Simulation summary

When Tl$_2$HfS$_3$ (space group P2$_1$/m) is calculated with DFT-r2SCAN, the modulus of elasticity in shear is 15 GPa and the modulus of elasticity in tension is 39 GPa. We ran r²SCAN+U on Sr6Co3RuO12 (space group R32) and found that its modulus of elasticity in shear is 71 GPa and its modulus of elasticity in tension is 179 GPa. When TlGaTe2 (space group I4/mcm) is calculated with HSE06 with spin-orbit coupling, the calculated bandgap energy is 0.7 eV. In the lab, TlGaTe2 (I4/mcm) shows a band gap of 0.84 eV (thermal gap from electrical transport). We ran HSE06 with spin-orbit coupling on MgInAlTe$_4$ (space group I$\bar{4}$) and found that its ΔE$_{valley}$ (VBM, HSE06) is 0.000 meV and its direct–fundamental bandgap difference ΔE$_g$ in HSE06 with SOC is 0.18 eV. We ran DFT-r2SCAN on Ti$_2$NiRh$_5$ (space group Pbam) and found that its volume per atom is 14 Å³/atom. We ran the RPA on formation and cohesion (on r²SCAN's orbitals) on ZrPt$_8$ (space group I4/mmm) and found that its cohesive energy E$_{coh}$ from ACFDT-RPA is 6.16 eV atom⁻¹. We ran DFT-r2SCAN on ZnSc$_2$O$_4$ spinel and found that its density ρ is 4.38 g/cm^3, its E$_{hull}$ (compound itself excluded from the hull) is 41 meV/atom and its cohesive energy (E$_{coh}$) is 6.17 eV atom⁻¹. We ran PBEsol+DMFT at 600 K with U = 9 eV, paramagnetic on CdVO3 (space group Pnma) (u: 9.0, double counting: following, bands: pbesol, kelvin: 600) and found that its paramagnetic DMFT band gap is 1.0 eV, its maximum persistent local moment μ$_{loc}$ (one Cartesian component, paramagnetic DMFT) is 1.01 Bohr magnetons and its largest unscreened (instantaneous) local moment along one axis within DMFT is 1.57 Bohr magnetons. When fayalite (iron(II) orthosilicate) (u: 5.0, double counting: following, bands: pbesol, kelvin: 600) is calculated with PBEsol+DMFT at 600 K with U = 5 eV, the smaller of the magnetic-ion shares of the valence and conduction band edge states in DMFT, taken as 0 when no gap exists or a wide band sets it is 96 %. When the (221) surface of MnNiRhIn (space group F$\bar{4}$3m) is calculated with DFT-r2SCAN, the specific surface energy is 1.8 J m⁻². When Ce$_2$PbH$_2$ (space group I4/mmm) is calculated with DFT-r2SCAN, the modulus of elasticity in shear is 28 GPa and the modulus of elasticity in tension is 71 GPa. We ran DFT-r2SCAN on WSi (space group P4/nmm) and found that its volume per atom is 14 Å³/atom.